First-principles data

compound; space group; system; observed; functional; atomic volume [Å³/atom]
Nb2Co3Zn2; R-3m; no spin; -; r2SCAN-L; 14.0
Li2HfF6; P-31m; -; volume 11.06 Å³/atom (293 K, diffraction); PET-OMAD-S (machine-learned potential); 10.9
Cs2AgBiBr6; Fm-3m; at 3 GPa; -; LDA; 30.9
VReSe4; Cm; at 4 GPa; -; r2SCAN+rVV10; 18.8